Li2LaGe2 in No. 139, (112) face; r2SCAN meta-GGA (remark: on (112), N next to La and Li, H to Ge and La); barrier to splitting adsorbed NH3 in r2SCAN: 0.59 eV; transition-state energy for splitting NH3 in r2SCAN: -0.191 eV; energy of NH3's fragments side by side in r2SCAN: -1.08 eV
ErCuW2O8 in No. 13; HSE06 hybrid DFT (remark: 4f levels left out); computed least direct gap: 2.27 eV
beta-Cu2V2O7 in C2/c; r2SCAN+U+rVV10; volume: 13.2 Å³ per atom [lab value: volume = 13.30 Å³/atom (diffraction)]
Ti3SnO8 in Cmmm; r2SCAN meta-GGA; volume: 10.8 Å³ per atom
ordered Mg0.2Zn0.8Te in No. 156; HSE06 hybrid DFT; computed least direct gap: 2.27 eV
HfTa2N4 in No. 63, (001) face, slab: large; BEEF-vdW, on RPBE's structures; adsorption energy of H by BEEF-vdW: -0.24 eV
Ba2CoGe2O7 in P-421m; HSE06 hybrid DFT; largest atomic moment: 2.53 μB; magnetisation: 0.00 T; lead of parallel spins over the best other order: -3 meV per magnetic atom [lab value: ordered moment = 2.81 μB (melilite type, orthorhombic Cmm2 description, single crystal, for Co, 0 K, unpolarized single-crystal neutron diffraction), saturation moment per atom = 0.2583 μB (in a saturating field, along c, 0.5 K, pulsed-field magnetization)]
Y2Te2Se in R-3m; r2SCAN+rVV10; energy of formation: -1.75 eV per atom
K3La(PO4)2 in No. 11; r2SCAN meta-GGA; density: 3.62 g/cm³; energy above competing phases: -45 meV/atom; cohesive energy: 5.40 eV/atom
Nb4Ni2C in Fd-3m, (211) surface, no spin; r2SCAN meta-GGA; surface energy: 2.83 J/m²
La2Cu5Ga3 in Ibam, (101) surface; r2SCAN meta-GGA; work function: 3.66 eV
Ti2CS MAX phase, (0001) face; r2SCAN+rVV10; work function: 5.26 eV
Gd2Tl in P63/mmc; r2SCAN meta-GGA; bulk modulus: 54 GPa
AlN; r2SCANh; volume: 10.3 Å³ per atom [lab value: volume = 10.43 Å³/atom (diffraction)]
ordered Ge0.125Si0.875 in No. 199; r2SCAN meta-GGA; volume: 20.4 Å³ per atom
Ca2BiGaO6 in No. 14; HSE06 hybrid DFT; computed least direct gap: 2.81 eV
Nb6RhPd in No. 200; r2SCAN meta-GGA; volume: 17.2 Å³ per atom
Zn(SH)Br in No. 186; r2SCAN+rVV10; volume: 18.5 Å³ per atom
La3Cu2In3 in Cmcm; r2SCAN+rVV10; energy of formation: -0.46 eV per atom
AgInSeS in No. 9, neutral Va_{Ag} defect; r2SCAN+rVV10; change of the net moment by a vacancy: 0.00 μB
HfNb5C6 in No. 12, O_{i} defect; r2SCAN meta-GGA; change of the cell's net moment with one O atom added: 0.00 μB
ScCoGe in No. 62; r2SCAN meta-GGA; energy of formation: -0.69 eV per atom
sulphotsumoite (Bi3Te2S), Pd_{i} defect; the study of a defect (r2SCAN+rVV10, against HSE06's band edges); defect's formation energy in mid-gap, under the growth that favours it: 0.88 eV; interstitial's formation energy in mid-gap, from its element: 0.22 eV
BaNiSi2 in No. 59; r2SCAN meta-GGA; bulk modulus: 71 GPa
Ba8Ta7MoO16N8 in P4mm; r2SCAN meta-GGA; volume: 14.2 Å³ per atom
Sr8Ga16S31 in No. 1, (001) face; r2SCAN meta-GGA; surface energy: 0.52 J/m²
Sc6GaS4 in No. 63; DFT (PBEsol); energy of formation: -1.63 eV per atom
MoCoB2 in No. 62, (112) face, no spin; r2SCAN meta-GGA; work function: 5.13 eV
Bi2Sn4Se7 in No. 12, neutral Va_{Bi} defect; r2SCAN+rVV10; change of the net moment by a vacancy: 0.00 μB
Nb3Mo2Ru in Cmmm; r2SCAN meta-GGA; shear modulus: 92 GPa; Young's modulus: 244 GPa
Hf6Zr3N in Cmc21; r2SCAN+rVV10; volume: 20.6 Å³ per atom
TiVO3 in No. 161, (11-20) face; RPBE; adsorption energy of H by RPBE: -0.41 eV; adsorption energy of O by RPBE: -1.10 eV; adsorption energy of H less that of O by RPBE: 0.70 eV